Computed values

CuZn2GaSe4 in I-4 by r²SCAN (remark: the crystal is unstable) => energy released on O2 uptake 4.77 eV per molecule
CsGaS3 in P21/c by HSE => calculated E_g 3.67 eV; vs lab value: optical gap 2.78 eV (at an unstated temperature, by diffuse reflectance spectroscopy, on a powder)
TaS2Cl2 in C2/m by diffusion Monte Carlo on cohesion (with LDA's fixed nodes) => atomisation energy per atom calculated with diffusion QMC 4.40 eV atom⁻¹
ZnMnFeO4 in C2/c by r2SCAN+U (remark: the magnetic order is undecided) => maximum local magnetic moment 3.98 μB, net magnetization 0.15 T, ferromagnetic stabilization energy relative to the lowest competing magnetic order -34 meV per magnetic atom
Ca4Mn3SnO12 in P21/c by r2SCAN+U => maximum local magnetic moment 2.64 μB, net magnetization 0.48 T, ferromagnetic stabilization energy relative to the lowest competing magnetic order 3.6 meV per magnetic atom
LiIr in P-6m2 by r²SCAN => bulk modulus K 157 GPa
CsMgAuS2 in Cmme by r²SCAN => average volume per atom 27.4 Å3/atom
Ag2MoO4 in Fddd by GGA-PBE => calculated E_g 1.95 eV; vs lab value: Ag2MoO4 (Fd-3m): optical gap 3.38 eV (the highest of five samples, the lowest being 3.30 eV, at an unstated temperature, by diffuse reflectance, on a powder)
WMnFe in Imma by r²SCAN => calculated E_g 0.00 eV
Mn4Co2Ga2B in I4/mmm by r²SCAN => net magnetization 1.63 μB/atom
NaBaNbO4 in P-3m1 by GGA-PBE => net magnetization 0.00 μB/atom
BeSeO4 in I-4 by r²SCAN => ρ 3.27 g/cc, energy above the lowest-energy combination of other phases -63 meV/atom, cohesive energy per atom 4.38 eV atom⁻¹